First-principles data

Sr2CdSi in Amm2, #38 | HSE06 hybrid DFT | ΔEf -0.3 eV/atom
MgRuGa in Pmmm, #47 | HSE06 hybrid DFT | average volume per atom 18 Å³/atom
Rb5AuO2Te in P4/mmm | LAK (remark: doubtful) | hole effective mass (harmonic mean over directions) 2.285 m_e
TiMoRu3Ni3 in P4mm, #99 | rVV10 | average volume per atom 13 Å³/atom
Ba6SSe3Te2 in C2/m | r2SCAN meta-GGA | ⟨ε∞⟩ 4.919 | static refractive index n(0) averaged over directions 2.218
zinc blende ZnSe in F-43m, #216, ε = +3% along [001], all other strain components zero | DFT-LDA (remark: doubtful) | ⟨ε∞⟩ 7.617 | static refractive index n(0) averaged over directions 2.760 [measured: unstrained ZnSe (F-43m): electronic permittivity 5.9, refractive index 2.61 (at 600 nm, CVD material)]
MgAlIn2 in I-4m2, #119, +3% (001) biaxial strain, out-of-plane dimension fixed | DFT-LDA (remark: doubtful) | energy relative to the unstrained structure 11.40 meV atom⁻¹
ZrTi2B2 in I4/mmm, #139 | GGA-PBEsol | theoretical E_gap 0.0 eV
Cd4SSeTe2 in R3m, #160, +1% (0001) biaxial strain, out-of-plane dimension fixed | DSH+SOC | theoretical E_gap 0.9 eV
Ca2SnF8 in C2/m, #12 | GGA-PBEsol | B0 64 GPa
CsTiO6I in P312, #149, (0001) in-plane biaxial strain of -1% | r2SCAN meta-GGA | theoretical smallest valence-to-conduction band gap at the same k-point 2.663 eV
HfVW in P3m1, #156, using the TiVW cell parameters | r2SCAN meta-GGA | mean nearest-neighbour distance 2.656 Å | mean distance between the hafnium site and the 14 closest atoms 2.874 Å
YInN2 in I41/amd | r2SCAN meta-GGA | hole effective mass (harmonic mean over directions) 0.634 m_e
Mg5Au in P4/mmm, on the lattice of Mg5Ni | DFT-LDA | theoretical E_gap 0.0 eV
ordered MgS0.4Te0.6 in I-4m2, #119, +3.6% shear, axes [110] and [001] | DFT-LDA | energy relative to the unstrained structure 2.065 meV atom⁻¹ | shear stress 0.656 GPa
SrNi2Al in R-3m, #166 | GGA-PBEsol | ΔEf -0.3 eV/atom